According to r2SCAN+U, SrCeEuNbO6 (P-1) has an atomic volume of 14.7 Å³/atom.
According to r2SCAN meta-GGA, Y3HfAs4 (Cmmm) has an atomic volume of 23.1 Å³/atom.
At the r2SCAN meta-GGA level, CuAu7 (Fm-3m) shows an atomic volume of 16.9 Å³/atom.
According to r2SCAN meta-GGA, Na2RuOsO6 (P2_1/c) has an atomic volume of 10.7 Å³/atom.
According to r2SCAN meta-GGA, Ca2Ir3CuSi4 (P-4m2) has an atomic volume of 16.7 Å³/atom.
According to r2SCAN meta-GGA, Ca2NiPt4Sb3 (P-4m2) has an atomic volume of 21.1 Å³/atom.
According to r2SCAN meta-GGA, Mg5ZnSn4 (P4/mmm) has an atomic volume of 22.5 Å³/atom.
At the r2SCAN+rVV10 level, Rb4Np3SbTe8 (R-3m) shows an atomic volume of 38.4 Å³/atom.
According to r2SCAN meta-GGA, HfNi5Pt6 (Cmmm) has an atomic volume of 13.8 Å³/atom.
According to r2SCAN meta-GGA, MgAl2 (P6_3/mmc) has an atomic volume of 18.4 Å³/atom.
At the r2SCAN meta-GGA level, ZrCrPt6 (P4/mmm) shows an atomic volume of 15.6 Å³/atom.
According to r2SCAN+rVV10, Zn4MnSe5 (I-4) has an atomic volume of 22.9 Å³/atom.
At the r2SCAN meta-GGA level, eta-Ti3Cu3O shows an atomic volume of 12.4 Å³/atom. In experiments on Ti3Cu3O (Fd-3m), the volume is 12.68 Å³/atom (diffraction).
According to r2SCAN meta-GGA, Cm2SCl4 (C2/c) has an atomic volume of 24.6 Å³/atom.
At the r2SCAN meta-GGA level, Ni5Cu2Zn5 (C2/m) shows an atomic volume of 11.6 Å³/atom.
According to r2SCAN+rVV10, ZrBi (P4/nmm) has an atomic volume of 25.4 Å³/atom. Measurements on ZrBi (Cmcm) find a volume of 24.80 Å³/atom (293 K, diffraction).
According to r2SCAN meta-GGA, Sr2NiPt (Amm2) has an atomic volume of 26.7 Å³/atom.
According to r2SCAN meta-GGA, Na2PmYF8 (I-4m2) has an atomic volume of 13.5 Å³/atom.
At the r2SCAN meta-GGA level, BiTiS2 (R-3m) shows an atomic volume of 22.0 Å³/atom.
At the r2SCAN+rVV10 level, C26H26Br2N4O2 (P-1) shows an atomic volume of 9.7 Å³/atom. In the lab, C26H26Br2N4O2 (P-1) shows a volume of 10.23 Å³/atom (173 K, diffraction).
According to r2SCAN+rVV10, PbNp2Br8 (C2/m) has an atomic volume of 32.0 Å³/atom.
According to r2SCAN meta-GGA, LaMgZn10 (Pmmm) has an atomic volume of 17.0 Å³/atom.
According to r2SCAN+U, RbNa2CrF6 (P2_1/c) has an atomic volume of 14.6 Å³/atom.
At the r2SCAN+U level, Cs4KPu3Cl12 (Im-3m) shows an atomic volume of 36.4 Å³/atom.